DFT results

Crystal; Symmetry; Case; experiment; Functional; Result
BaSr3W4O4N8; P1; -; -; r2SCANh; volume per atom 13 Å³ per atom
ZnAl2GeN4; I-42m; temperature: 300; -; Boltzmann equation in PET-MAD, on a structure that the potential relaxed and DFT didn't; "fractional contribution of the wave-like channel to κph at T = 300 K from the BTE using a machine-learning potential (MLP) 0.23 %; 4ph share of the total scattering rate of heat-carrying phonons at 300 K (phonon BTE with an ML potential) 2.6 %; MLIP-BTE mean free path Λ50 at 50% thermal conductivity accumulation at 300 K 319.8 nm; κph(300 K) along a from Boltzmann transport with a machine-learned force field 85.35 W m⁻¹ K⁻¹; lattice contribution to the thermal conductivity along b at 300 K (Boltzmann transport, ML interatomic potential) 85.35 W m⁻¹ K⁻¹; lattice contribution to the c-axis thermal conductivity at 300 K from Boltzmann transport theory with a machine learning potential (MLP) 72.99 W m⁻¹ K⁻¹"
tetragonal Zn2TiO4; -; -; volume = 10.81 Å³/atom (diffraction); B3LYP; volume per atom 11 Å³ per atom
Li3Pt4Ge; Im-3m; -; -; r2SCAN, harmonic; "r2SCAN frequency of the lowest optical mode at Γ (negative values denote imaginary frequencies) 75 cm^-1; highest Γ-point phonon frequency without LO-TO splitting (r2SCAN) 449 cm^-1; lowest cell-doubling phonon frequency (r2SCAN, negative if imaginary) 56 cm^-1; wavenumber of the largest imaginary mode at the r²SCAN level (written as negative, 0 if absent) 0 cm^-1; maximum phonon frequency (r2SCAN) 482 cm^-1; average phonon frequency ⟨ω⟩ calculated with r2SCAN 238 cm^-1"